DFT results

* AuInSb2 (P3m1): PET-OMat-S (machine-learned potential) single-crystal elastic constant C44 5.53 GPa, Poisson's ratio νH in the Hill approximation 0.424, polycrystalline longitudinal sound velocity 2.739 km s⁻¹, vt (polycrystal) 0.995 km s⁻¹, Debye temperature derived from elastic moduli 104.8 K
* hexagonal Nb5Si3: r2SCAN cell volume per atom 16.2 Å³/atom; vs experimental value: Nb5Si3 (I4/mcm): volume 15.91 Å³/atom (diffraction)
* SnPb3 (P-4m2): LDA (remark: doubtful) ⟨vF⟩ 5.999 10⁵ m/s
* FeMoB8 (C2/m), -2.25% [010] uniaxial strain: PBE distance from B to its farthest first-shell neighbor 2.035 angstrom, mean transverse strain ε_trans 0.398 %
* HfTiN2 (P3m1), keeping the TiMoN2 lattice: PBEsol N(E) within ~0.2 eV of EF 0.845 states/eV per atom, ⟨vF⟩ 2.815 10⁵ m/s
* NbNF (Cmmm): PBEsol a 6.697 angstrom, cell length b 7.510 angstrom, length of lattice vector c 2.962 angstrom, ρ 5.614 g/cc, mean nearest-neighbour distance 2.033 angstrom
* InAl2As3 (C222), +1.6% uniaxial strain along [010]: MACE-MPA-0+D3(BJ) (machine-learned potential) strain energy Es 0.819 meV per atom, σ (uniaxial, tension positive) 0.683 GPa
* GaNbC2 (P63mc), on the lattice of GaVC2: PBE mean nearest-neighbour distance 1.973 angstrom, average of the 4 shortest interatomic distances from the Nb site 2.006 angstrom